DFT results

crystal; symmetry; case; method; remark; result; measured
cubic sodium monosulfide; -; -; HSE06@PBE; -; calculated lowest direct bandgap 3.481 eV; -
AlB2N2P; P3m1; -; HSE03; -; calculated lowest direct bandgap 2.211 eV; -
MgPd3; I4/mmm; -; r2SCAN meta-GGA; -; "electronic density of states near the Fermi level (within about 0.2 eV) 0.587 states/eV per atom; mean Fermi velocity ⟨vF⟩ 3.122 10⁵ m/s; orientationally averaged unscreened plasma frequency 3.798 eV; unscreened plasma energy in the basal plane 3.789 eV; ħω_p,c 3.816 eV; bulk resistivity × MFP, directional mean 17.41 10⁻¹⁶ Ω m²"; -
Bi2CaMg2; P-3m1; -; DFT (PBEsol); -; "a-axis length 4.733 Å; c lattice constant 7.597 Å; calculated density 5.707 g/cm^3; average nearest-neighbor distance ⟨dNN⟩ 2.987 Å; shortest Ca nearest-neighbour distance 3.275 Å; largest Ca–ligand distance in the first coordination shell 3.275 Å"; a = 4.733, c = 7.678 Å (CaAl2Si2 type, trigonal, 300 K, neutron powder diffraction), density 5.8 g/cm³ (Al2CaSi2 type, direct density measurement)
C15 LaNi2; Fd-3m; -; r2SCAN meta-GGA; -; electronic density of states near the Fermi level (within about 0.2 eV) 0.558 states/eV per atom; -
C2HfTa; P-6m2; -; MACE-MPA-0 (machine-learned potential); -; ΔHf -0.60 eV atom⁻¹; -
cubic K3Sb; Fm-3m; -; DFT (PBEsol); -; "arithmetic mean of the Voigt and Reuss shear moduli 7.42 GPa; Hill-averaged Young's modulus 19.00 GPa; second-order elastic constant C11 17.52 GPa; second-order elastic constant C12 12.88 GPa; second-order elastic constant C44 15.30 GPa"; -
rocksalt scandium(III) nitride; -; -; DFT (PBE); -; bulk modulus B0 203 GPa; bulk modulus 221 GPa (powder, synchrotron XRD in a diamond anvil cell to 53.9 GPa)
AlBaGeH; P3m1; -1% biaxial strain in the (0001) plane; DFT (PBEsol); -; "arithmetic mean of the Voigt and Reuss shear moduli 40.74 GPa; Hill-averaged Young's modulus 97.83 GPa; second-order elastic constant C11 136.7 GPa; second-order elastic constant C12 34.85 GPa; second-order elastic constant C13 27.77 GPa"; -
RuIr; P-6m2; on the lattice of LiIr; vdW-DF-cx; doubtful; mean Fermi velocity ⟨vF⟩ 5.786 10⁵ m/s; -
rutile germanium(IV) oxide; P42/mnm; -2.4% biaxial strain in the (001) plane; DFT (PBEsol); -; average volume per atom 9.1 Å³ per atom; unstrained GeO2 (P42/mnm): volume 9.23 Å³/atom (diffraction)
C2NbSi; P-4m2; -; DFT (PBE); -; "second-order elastic constant C13 141.8 GPa; second-order elastic constant C33 307.8 GPa; second-order elastic constant C44 61.83 GPa; VRH Poisson's ratio 0.375; vL (polycrystal) 7.297 km/s; transverse sound velocity vt of the polycrystalline aggregate 3.264 km/s"; -
AlB2-type magnesium diboride; P6/mmm; -1.6% uniaxial strain along [0001]; r2SCAN meta-GGA; -; intrinsic resistivity at 300 K 6.0 μΩ-cm; unstrained MgB2 (P6/mmm): resistivity 14.4 μΩ cm (polycrystal, 300 K, fully dense, minor MgO, four-probe)
MgCuBi; F-43m; on the lattice of MgCuSn; DFT (PBEsol); -; "electronic density of states near the Fermi level (within about 0.2 eV) 0.167 states/eV per atom; mean Fermi velocity ⟨vF⟩ 8.057 10⁵ m/s"; -
zinc-blende ZnS; F-43m; -; DFT (PBEsol); -; "VRH Poisson's ratio 0.313; vL (polycrystal) 5.479 km/s; transverse sound velocity vt of the polycrystalline aggregate 2.859 km/s; elastic Debye temperature θD 356.0 K"; Poisson's ratio 0.31 (sphalerite), longitudinal speed of sound 5.4 km/s (from the elastic moduli and density), transverse speed of sound 2.78 km/s (from the shear modulus and density), Debye temperature 340 K (β (cubic), single crystal)
Al3NiPtRh; P4mm; -; PW91; doubtful: it includes the strain energy of another functional's geometry; ΔHf -0.88 eV atom⁻¹; -
cubic tripotassium bismuthide; Fm-3m; -; r2SCAN+D3(BJ); -; average volume per atom 38.2 Å³ per atom; K3Bi (P63/mmc): volume 45.17 Å³/atom (diffraction)
NbW; Pm-3m; -; DFT (PBEsol); -; "a-axis length 3.207 Å; calculated density 13.94 g/cm^3; average nearest-neighbor distance ⟨dNN⟩ 2.777 Å"; -
B2 TiRu; Pm-3m; -; DFT (PBEsol); -; "second-order elastic constant C44 93.66 GPa; VRH Poisson's ratio 0.286; vL (polycrystal) 6.672 km/s; transverse sound velocity vt of the polycrystalline aggregate 3.651 km/s; elastic Debye temperature θD 501.6 K"; -
zinc monoxide (ZnO); -; +1.6% biaxial strain in the (0001) plane; DFT (PBE); -; direction-averaged hole mass mh (harmonic mean) 0.422 m₀; unstrained ZnO (wurtzite, P63mc): hole mass 0.59 m_e (single value)
2H-GeSi; -; +3.6% biaxial strain in the (0001) plane; SevenNet-l3i5 (machine-learned potential); -; average volume per atom 23.1 Å³ per atom; -
LiPt; P-6m2; -; PBE+SOC; -; calculated band gap Eg 0.00 eV; -
In2Na; P63/mmc; -; DFT (PBEsol); -; "second-order elastic constant C33 24.93 GPa; second-order elastic constant C44 8.26 GPa; orientationally averaged unscreened plasma frequency 5.765 eV; unscreened plasma energy in the basal plane 4.272 eV; ħω_p,c 7.950 eV; bulk resistivity × MFP, directional mean 14.75 10⁻¹⁶ Ω m²"; -
AlGa3P4; I-42m; -; DFT (PBEsol); -; average volume per atom 20.2 Å³ per atom; -
LiI; Fm-3m; +1.5% biaxial strain in the (001) plane; PBE+D3; -; conduction-band effective mass 0.29 m₀; -
Zn2SeTe; P-4m2; -; HSE06 hybrid DFT; -; calculated band gap Eg 1.67 eV; ZnSe0.5Te0.5 (alloy, F-43m): band gap 2.12 eV
BGaP2; P3m1; +1.2% biaxial strain in the (0001) plane; DFT-LDA; doubtful: the gap is so narrow that the bands may be inverted; direction-averaged hole mass mh (harmonic mean) 0.318 m₀; -
rocksalt calcium monotelluride; -; +2% biaxial strain in the (001) plane; GW (G0W0@PBE); -; calculated band gap Eg 2.86 eV; unstrained CaTe (Fm-3m): optical gap 4.1 eV
B2 CoAl; Pm-3m; -1% biaxial strain in the (001) plane; PET-OMAD-S (machine-learned potential); -; "strain-induced change in total energy 2.107 meV atom⁻¹; direction-averaged in-plane stress σip (positive for tension) -2.934 GPa"; -
AlB2N3; I-4m2; -0.8% biaxial strain in the (001) plane; DFT (PBEsol); -; (001) out-of-plane strain 0.452 %; -
HfN3Zr2; P-3m1; -; PET-OMat-S (machine-learned potential); -; ΔHf -1.82 eV atom⁻¹; -
sodium indate (NaInO2); R-3m; +1.2% biaxial strain in the (0001) plane; AM05; -; calculated band gap Eg 1.99 eV; unstrained NaInO2 (rhombohedral delafossite, R-3m): band gap 3.9 eV (powder, diffuse reflectance spectroscopy)